DFT results

Within HSE06 hybrid DFT, K2HOCl (P21/m) (-1% [001] uniaxial strain) is found to have a computed band gap of 5.53 eV. HZnOF (Pnma) (+3% [100]/[010] shear strain) was studied in HSE06+BSE, where its refractive index n at 589 nm with electron-hole interaction equals 1.723. Within r2SCAN meta-GGA, MnIr (Pmma) is found to have a density of states within about 0.4 eV of the Fermi energy of 0.907 states/eV per atom and a highest spin magnetic moment among all atomic sites of 3.489 μ_B. PdCu4 (I4/m) (+2.25% [001] uniaxial strain) was studied in MACE-MPA-0 (machine-learned potential), where its volume equals 12.8 Å^3/atom. Experiment gives unstrained PdCu4 (P42/m) a volume of 12.44 Å³/atom (diffraction). Within HSE06+D3(BJ), SnPtS3Se (Cm) is found to have a lowest ω_opt(Γ) (< 0 if imaginary) of 94.05 cm^-1. Within HSE06 hybrid DFT, NbCo2Cu (P4/mmm) (on the lattice of NbRh2Cu) (remark: doubtful; without LO-TO splitting) is found to have an ω_max(Γ) of 234 cm^-1. Within DFT-LDA, Ga3BP4 (P-4m2) (+2.25% biaxial strain in (001), no Poisson relaxation) is found to have a computed E_g^dir of 0.586 eV. MnTe (P63mc) (in the CdTe lattice) was studied in DFT-LDA, where its lowest ω_opt(Γ) (< 0 if imaginary) equals 44.32 cm^-1. Within HSE06 hybrid DFT, Ba2HfO4 (I4/mmm) is found to have a computed band gap of 4.88 eV. Within PBEsol0+SOC, LiSc2NbO6 (R3) (+4.5% equibiaxial strain in (0001)) (remark: without LO-TO splitting) is found to have an ω_max(Γ) of 722 cm^-1. Within PET-OMAD-S (machine-learned potential), AgCuAl2O4 (P-6m2) (-0.5% equibiaxial strain in (0001)) is found to have a volume of 10.4 Å^3/atom. Within HSE06 hybrid DFT, Cs4TlI4Cl (I4) (+1.6% uniaxial strain along [100], other dimensions held) (remark: without LO-TO splitting) is found to have an ω_max(Γ) of 103 cm^-1. Within HSE06 hybrid DFT, Ta4Nb4CoRu (Cmmm) is found to have a heat of formation of -0.22 eV atom⁻¹. ScCo4Zn (F-43m) was studied in HSE06 hybrid DFT, where its density of states within about 0.2 eV of the Fermi energy equals 0.389 states/eV per atom, its near-E_F spin polarization equals 21.16 %, its elastic stiffness coefficient c11 equals 80.87 GPa, its elastic stiffness coefficient c12 equals 88.44 GPa, its elastic stiffness coefficient c44 equals 69.67 GPa and its highest spin magnetic moment among all atomic sites equals 1.935 μ_B. Within DFT-LDA, Mg5CdPt4Au2 (I4/mmm) (pressure: 5 GPa) is found to have a volume of 15.3 Å^3/atom. TiCoPtGa (I-4m2) (pressure: 8 GPa) was studied in TM, where its density of states within about 0.2 eV of the Fermi energy equals 0.313 states/eV per atom and its ⟨v_F⟩ equals 2.455 10⁵ m/s.